Formula; Space group; System; Functional; Remark; Result; measured
Ti3CrMo2N6; P-6; -; LAK; -; magnetic moment 0.1 μB per atom; -
hexagonal Li3P; -; (0001) plane strained biaxially by +1%; r2SCAN meta-GGA; -; "energy relative to the unstrained cell 1.110 meV/atom; mean in-plane stress, positive in tension 1.187 GPa"; -
hafnium zirconium nitride (HfZrN2); C2/m; -2.4% uniaxial strain parallel to [010]; DFT (PBE); -; "lattice constant a 10.45 Å; lattice constant b 3.256 Å; lattice constant c 5.640 Å; density 10.46 g/cm³; mean distance to the nearest neighbour 2.251 Å; shortest distance from Zr to its first shell of neighbours 2.270 Å"; -
SiC; R-3m; +1.6% uniaxial strain parallel to [11-20]; SevenNet-l3i5 (machine-learned potential); -; lowest optical phonon at the zone centre (negative if imaginary) 231.7 cm⁻¹; -
Ge5Si3; R3m; (0001) plane strained biaxially by +1.5%; DFT-LDA; doubtful: the gap is so narrow that the bands may be inverted; electron effective mass 0.35 electron masses; -
hafnium tantalum aluminum carbide (HfTaAlC); P-3m1; -; DFT (PBE); -; density of states within about 0.2 eV of the Fermi level 0.303 states/eV per atom; -
GaVO4; Cmmm; at 5 GPa; DFT (PBE); -; electron effective mass 0.72 electron masses; -
Zn-Pb compound Zn5Pb; R32; -; DFT (PBE); -; volume 20 Å³ per atom; -
GeSn2N4; Pm; -; DFT (PBE); -; mean distance from the Sn site to its 4 nearest neighbours 2.051 Å; -
In4Te2SeS; Fmm2; pressurized to 2 GPa; DFT (PBEsol); -; "longest distance from In to its first shell of neighbours 3.447 Å; change in volume -7.351 %"; -
wurtzite InAs; -; (11-20) plane strained biaxially by +1.2%; SevenNet-l3i5 (machine-learned potential); -; volume 30 Å³ per atom; unstrained InAs (F-43m): volume 27.79 Å³/atom (diffraction)
PbZrO3; P4mm; +1.5% biaxial strain in the (001) plane, other dimensions held; MACE-MPA-0 (machine-learned potential); -; lowest optical phonon at the zone centre (negative if imaginary) -65.64 cm⁻¹; -